First-principles data

## trigonal Ag₂TiF₆ (P3̄1m)
LDA results
remark: doubtful: the cell is unstable against strain in DFT
elastic stiffness c11: 68.79 GPa
elastic stiffness c12: 93.59 GPa
elastic stiffness c13: 87.85 GPa
elastic stiffness c33: 106.9 GPa
elastic stiffness c44: -49.07 GPa

## Ga4AlN2P3 (R3m)
GGA-PBEsol results
enthalpy of formation: -0.4 eV/atom

## orthorhombic PtPdHgIn (Pmmm), external pressure of 12 GPa
SCAN+rVV10 results
computed E_gap: 0.0 eV

## tetragonal MnCoSi (I4mm), lattice parameters set to MnCoGe values
AM05 results
computed E_gap: 0.0 eV

## inverse spinel MgFe₂O₄ (Imma)
GGA-PBEsol results
average volume per atom: 10 Å³ per atom
experiment: MgFe2O4 (P4122): volume = 9.98 Å³/atom (diffraction)

## rhombohedral La₂YNi₉ (R3̄m)
GGA-PBEsol results
D(E) averaged from about 0.4 eV below to about 0.4 eV above EF: 0.965 states/eV per atom

## cubic NaCrF₆ (Fm3̄m), lattice parameters set to NaMoF₆ values
r²SCAN results
average nearest-neighbor distance: 1.854 angstrom
mean distance between the chromium site and the 6 closest atoms: 1.782 angstrom

## Cs2K2ZrSe4 (C222)
HSE06 results
enthalpy of formation: -1.4 eV/atom

## monoclinic CrO₂Cl₂ (P2₁), external pressure of 0.5 GPa
HSE06+D3 results
lattice parameter along the a axis: 6.403 angstrom
b lattice parameter: 4.944 angstrom
cell length c: 7.114 angstrom
density: 2.380 g cm⁻³
average nearest-neighbor distance: 1.766 angstrom
shortest bond length from O to its first coordination sphere: 1.550 angstrom

## tetragonal GeBi₂Te₄ (I4̄m2)
SevenNet-l3i5 (machine-learned potential) results
softest optical mode frequency at q = 0 (negative if unstable): -80.67 cm⁻¹

## Heusler FeCo₂Ge (Fm3̄m)
mBEEF results
total magnetic moment per atom: 1.5 μ_B/atom
experiment: saturation moment per atom = 1.39 μB (at 4.2 or 5 K)

## orthorhombic In₃GaTe₄ (Pmmm)
PBEsol+D3(BJ) results
D(E) averaged from about 0.2 eV below to about 0.2 eV above EF: 0.456 states/eV per atom